First-principles data

La2O10Ti3Zn [No. 119], -0.5% biaxial strain parallel to (001); WC; theoretical band gap 2.02 eV
Ba3O9Sn2Zr [No. 123]; DFT-PBE; volume per atom 14.8 Å³/atom
beta-CdH2O2, uniaxial strain ∥ [11-20]: +1.5%; DFT (LDA); electron effective mass 0.30 m_e
ordered Al0.75Ga0.25Sb [No. 215], +2% biaxial strain parallel to (001); DFT-PBEsol; density 4.467 g/cm^3; mean NN distance 2.678 Å; minimum distance from Ga to its nearest neighbors 2.674 Å; distance from gallium to the furthest atom in its first coordination sphere 2.674 Å; strain perpendicular to the (001) plane -1.992 %
NaLaZr2O6 [Pmma], +3.6% biaxial strain in the (010) plane; DFT-r2SCAN; electron effective mass 0.80 m_e
Mo3S3Se5W [No. 156], (0001)-plane biaxial strain: -3.6%, cell clamped out of plane; GFN1-xTB (tight binding) (remark: doubtful: it relaxed to a cell whose proportions differ from the given one's by over 8%); electron effective mass 1.00 m_e
As2Ga2Sr [No. 14], -3% biaxial strain parallel to (001); DFT-PBEsol; E(ε) − E(0) 7.900 meV atom⁻¹; average in-plane normal stress (+ tensile, − compressive) -1.813 GPa
ilmenite zinc metastannate; DFT-PBEsol; density 6.729 g/cm^3; mean NN distance 2.033 Å; lattice parameter a 5.315 Å; c 14.04 Å; smallest separation between any tin atom and another atom 2.049 Å [experiment: a = 5.284, c = 14.091 Å (powder, X-ray diffraction)]
B2MgO6Ti [No. 148]; DFT (LDA); formation energy -3.01 eV per atom
CsKO [No. 216], -0.8% biaxial strain parallel to (111); DFT (LDA); volume per atom 23.9 Å³/atom
AlAs4Ga4Sb [No. 44], uniaxial strain ∥ [001]: -2.4%; PBE+D4; theoretical smallest valence-to-conduction band gap at the same k-point 0.422 eV
CoCu2Ni2 [No. 160], -1.5% biaxial strain parallel to (0001); DFT-PBE; magnetization M 0.44 μB/atom
AsNb2O10Ta [No. 6]; DFT-PBE (remark: doubtful: it relaxed to a cell whose proportions differ from the given one's by over 8%); volume per atom 16.4 Å³/atom
Fe5Pd [P-3m1]; DFT-PBE (remark: not the ground state); magnetization M 2.28 μB/atom
ZrTaTi2Si4 [Pmm2]; DFT-r2SCAN (remark: doubtful: it includes the strain energy of another functional's geometry); formation energy -0.43 eV per atom
Pd2HgAg [C2/m], +1% biaxial strain in the (010) plane; DFT-PBE; volume per atom 17.4 Å³/atom